Simulation summary

RaMg2Cl6 [P-31m] by r2SCAN+rVV10 → volume 27.8 Å³/atom
1T-MnO2 by r2SCAN+U+rVV10 → largest atomic moment 2.70 μB, magnetisation 1.11 T, lead of parallel spins over the best other order 1.2 meV per magnetic atom; vs experimental value: MnO2 (rutile, P42/mnm): ordered moment = 2.34 μB (for Mn, neutron scattering)
Ca2BeAs2 [Cmce] by DFT (r2SCAN) → volume 25.4 Å³/atom
KCr5Se8 [P2/m] by DFT (r2SCAN) → density 4.87 g/cm³, energy above competing phases 22 meV/atom, cohesive energy 3.68 eV/atom
Ba3Lu2O6 [R-3c], start: r²SCAN by GW (G0W0@r2SCAN) → calculated band gap 5.41 eV
Ba2In2O5 [Ima2] by hybrid DFT (HSE06) → calculated least direct gap 2.19 eV; vs experimental value: optical gap = 2.94 eV (at an unstated temperature, by diffuse reflectance spectroscopy, on a polycrystal)
TiCoAs [Pnma] by DFT (r2SCAN) → net moment 0.00 μB/atom
ψ-Au3In2 by DFT (r2SCAN) → net moment 0.00 μB/atom
Mg2VO4 [Imma] by DFT (r2SCAN) → volume 10.5 Å³/atom
LaRhC2 [P41] by DFT (r2SCAN) → density 7.27 g/cm³, energy above competing phases -56 meV/atom, cohesive energy 6.60 eV/atom, states at Fermi level 0.06 per eV per atom
Ba2CrOsO6 [P63/mmc] by r2SCAN linear response, Monte Carlo → Néel temperature by linear response 443 K
Cr2O3 [R-3] by PBE+U → volume 10.4 Å³/atom; vs experimental value: Cr2O3 (R-3c): volume = 9.65 Å³/atom (diffraction)
RaSrLuTaO6 [I-4] by DFT (r2SCAN) → density 8.74 g/cm³, cohesive energy 6.68 eV/atom
CrO(OH) [P213] by PBE+U → density 4.57 g/cm³; vs experimental value: CrO(OH) (bracewellite, Pnma): density = 4.286 g/cm³ (X-ray density)
Cs2LiInF6 [Fm-3m] by hybrid DFT (HSE06) → energy of formation -2.83 eV/atom
SrSiF6 [R-3m] by r2SCAN0 → calculated band gap 11.64 eV
Ni8Te [I4/mmm] by r2SCAN+rVV10 → largest atomic moment 0.64 μB, magnetisation 0.45 T, size of the spin polarisation at Fermi level 59 %, lead of parallel spins over the best other order 20.6 meV per magnetic atom
Zr2OCl [P-3m1] by r2SCAN+rVV10 → energy of formation -2.08 eV/atom
ordered InSb0.25As0.75 [P-43m] by r2SCAN+rVV10 → net moment 0.00 μB/atom
TiMoNi2B2 [Pmn21] by the learned potential PET-OMATPES, at its own relaxed structure and not DFT's → volume, as a learned potential alone relaxes it 10.20 Å³ per atom, formation energy, as a learned potential alone relaxes it -0.591 eV per atom, energy above rivals, as a learned potential alone relaxes it 45 meV per atom
ordered Rb0.5K1.5O [P4/nmm] by DFT (r2SCAN) → density 2.88 g/cm³, energy above competing phases 7 meV/atom, cohesive energy 2.63 eV/atom
Cu4NiSi2S7 [P1] by DFT (r2SCAN) → largest atomic moment 1.25 μB, magnetisation 0.00 T, lead of parallel spins over the best other order -7 meV per magnetic atom
Y2CoGa8 [P4/mmm] by DFT (r2SCAN) → shear modulus 51.8 GPa, Young's modulus 129 GPa
ErPdSi [Pnma] by DFT (PBE) → energy of formation -0.99 eV/atom
CaBeSbH [P3m1] by DFT (PBE) → energy of formation -0.56 eV/atom
MnCuGe [F-43m], transition: Curie by PBE force theorem, mean field → mean-field Curie temperature by the force theorem 931 K
Ba4Mn3O9 [Imm2] by r2SCAN+U → largest atomic moment 4.16 μB, magnetisation 0.00 T, lead of parallel spins over the best other order -68 meV per magnetic atom
tapiolite-(Mn) (MnTa2O6) by a Pourbaix diagram (r2SCAN+rVV10, with tabulated energies of ions and oxides) → largest share of its atoms other than O and H that dissolve or leave as gas at pH 0 from 1.23 to 1.8 V 33 %, volume of the solids with oxygen that it turns into where it is least stable at pH 0 from 1.23 to 1.8 V, over its own 0.8, largest driving force to decompose in water at pH 0 from 1.23 to 1.8 V 0.25 eV per atom
CoI2 [Pna21] by a study of an altermagnet's splitting in HSE06 (with r2SCAN+U+rVV10's k-mesh correction) (remark: from a coarse k-mesh) → mean altermagnetic splitting in HSE06 0.019 eV
AgZn2BS4 [P-42m] by r2SCANh → calculated band gap 2.10 eV
CsCoF4 [P4/mmm] by r2SCAN+rVV10 → net moment 0.00 μB/atom
LaNiPt4 [Cmmm] by DFT (r2SCAN) → density 15.22 g/cm³, cohesive energy 5.98 eV/atom, states at Fermi level 0.629 per eV per atom